At the DFT-r2SCAN level, InBr3 in P-3 shows a volume of 31.5 Å^3/atom. As measured, InBr3 (C2/m) has a volume of 30.33 Å³/atom (diffraction).
At the DFT-r2SCAN level, Hf5TaMo4Re2 in No. 38 shows a volume of 18.4 Å^3/atom.
According to HSE06+D3, (SF3)(BF4) in P213 has a volume of 14.7 Å^3/atom. Experiment gives (SF3)(BF4) (Pnma) a volume of 13.77 Å³/atom (diffraction).
At the DFT-HSE06 level, ZnInAl3As4Se in No. 160 shows a volume of 24.1 Å^3/atom.
According to r2SCAN+rVV10, Y15Bi4Mg5AsSe15 in No. 123 has a volume of 25.2 Å^3/atom.
According to DFT-r2SCAN, ZnBeO2 in I-42d has a volume of 9.0 Å^3/atom.
According to DFT-r2SCAN, Sr2CuAlO5 in No. 46 has a volume of 12.9 Å^3/atom.
At the rev-vdW-DF2 level, SrLa2Ta2O3N4 in No. 36 shows a volume of 14.2 Å^3/atom.